DFT results

| Formula | Symmetry | System | Method | Result | measured |
|---|---|---|---|---|---|
| titanium dioxide | P3<sub>2</sub>21, trigonal | biaxial ε<sub>∥</sub> = -1.5%, (0001) plane | GFN1-xTB (tight binding) | direction-averaged hole mass m<sub>h</sub> (harmonic mean) 2.675 mₑ; total energy per atom referenced to zero strain 1.499 meV/atom; average in-plane stress (tensile positive) -0.815 GPa | unstrained TiO2 (anatase, I41/amd): hole mass = 0.8 m_e (298 K) |
| NaCl-type sodium bromide | - | - | PBEsol | volume 26 Å^3/atom | volume = 26.65 Å³/atom (305 K, diffraction) |
| Ge3Si7 | Cm | +2.4% uniaxial strain along [100] | Tersoff (force field) | volume 21 Å^3/atom | - |
| CsLiTa<sub>2</sub>O<sub>6</sub> | Fm-3m, cubic | - | PBE | conduction-band effective mass 0.40 mₑ | - |